trigonal Ga2AlN3 (P3m1)
functional: LAK
calculated direct gap E_g,dir: 3.009 eV
experimental value: Ga2AlN3 (alloy, P63mc): band gap = 4.09 eV (film, photoluminescence peak)

cubic BaCaZrTiO6 (F-43m), on the lattice of SrCaZrTiO6
functional: DFT-HSE06
calculated direct gap E_g,dir: 3.979 eV

triclinic TaNbSe5 (P1)
functional: HSE06@PBE
calculated direct gap E_g,dir: 0.990 eV

InS (indium monosulfide), ultrathin sheet, +1.5% uniaxial strain in its plane, at right angles to a shortest lattice vector, other dimensions held
functional: PBE+SOC
calculated direct gap E_g,dir: 2.069 eV

tetragonal Cs5Sr2As3 (I4/mmm)
functional: DFT-PBEsol
remark: doubtful: the gap is so narrow that the bands may be crossed or inverted
calculated direct gap E_g,dir: 0.048 eV

2H-WSSe (P63mc)
functional: PBE0@PBE
calculated direct gap E_g,dir: 2.914 eV
experimental value: WSSe (alloy, P63/mmc): optical gap = 1.77 eV (1 layer, micro-photoluminescence peak)

cubic indium(III) nitride
functional: PBE0
calculated direct gap E_g,dir: 1.037 eV
experimental value: band gap = 0.61 eV (zincblende, direct)

orthorhombic Ge3SiO8 (Immm)
functional: GW (G0W0 from PBE)
calculated direct gap E_g,dir: 4.566 eV